With r²SCAN+rVV10, we obtain for CdSe (P3₂21, #154) a volume of 24.1 Å³/atom. Experimentally, CdSe (P63mc) has a volume of 28.05 Å³/atom (diffraction). With r²SCAN+U, we obtain for SrMn3O4 (P-43m) a largest atomic moment of 4.04 μB, a magnetisation of 0.00 T and a lead of parallel spins over the best other order of -106 meV per magnetic atom. Calculations on W₂NiC₂ (Imm2, #44) with r²SCAN yield a density of 13.91 g/cm³, an energy above competing phases of 253 meV/atom, a cohesive energy of 7.05 eV/atom and a states at Fermi level of 0.52 per eV per atom. With r²SCAN, we obtain for LiIn₃ (Pnma, #62) a magnetic moment of 0.00 μB/atom. Calculations on Mg₆Mo₂O₉ (P-31m, #162) with r²SCAN+U yield a magnetic moment of 0.00 μB/atom. Calculations on Ti₂SiN₄ (P-4m2, #115) with r²SCAN yield a formation energy of -1.44 eV/atom. With r²SCAN, we obtain for InMoO₃ (P4/nmm, #129) a magnetic moment of 0.00 μB/atom. With r²SCAN, we obtain for Na₂BaSiO₄ (Pnma, #62) a formation energy of -2.67 eV/atom. With r²SCAN, we obtain for Y5Sb3O14 (P21/m) (no spin) a formation energy of -2.93 eV/atom. With r²SCAN, we obtain for Li2V3AlC28S8 (R-3) a shear modulus of 63 GPa and a Young's modulus of 154 GPa. Calculations on CaCO₃ (P2₁2₁2₁, #19) with an optimally tuned hybrid yield a calculated band gap of 9.37 eV. With HSE, we obtain for NiAs-type VTe a calculated band gap of 1.09 eV. With r²SCAN, we obtain for the (112) surface of Mn2NiCu (I4/mmm) a work function of 4.62 eV. With r²SCAN, we obtain for Sc₂AlN₃ (Imm2, #44) a density of 3.95 g/cm³, an energy above competing phases of 45 meV/atom and a cohesive energy of 6.29 eV/atom. With r²SCAN+rVV10, we obtain for PdGeAs₂ (R-3, #148) a formation energy of -0.16 eV/atom. With r²SCAN+U, we obtain for AgCuRhTiO₄ (Pm, #6) a volume of 12.1 Å³/atom. With r²SCAN+U+rVV10, we obtain for CdCl2-type CoCl2 (R-3m) a density of 3.44 g/cm³. When it is measured, the density is 3.35 g/cm³ (298 K). With r²SCAN, we obtain for half-Heusler ZrNiGe (F-43m) a density of 7.36 g/cm³, an energy above competing phases of -96 meV/atom and a cohesive energy of 5.60 eV/atom. With r²SCAN, we obtain for Ba₂La₂NbAs₅ (Pnma, #62) a formation energy of -1.37 eV/atom. With r²SCAN, we obtain for the (30-31) face of WC-type MoC a surface energy of 3.48 J/m2. With GGA-PBEsol, we obtain for ZrCoPdIn (F-43m, #216) a calculated band gap of 0.00 eV. Calculations on Sc₂MnAlB₂ (Cm, #8) with r²SCAN yield a magnetic moment of 0.00 μB/atom. With HSE, we obtain for CeThO₄ (I4₁/amd, #141) a calculated band gap of 3.50 eV. Calculations on VPt₂Al₃ (P2₁/m, #11) with r²SCAN yield a magnetic moment of 0.00 μB/atom.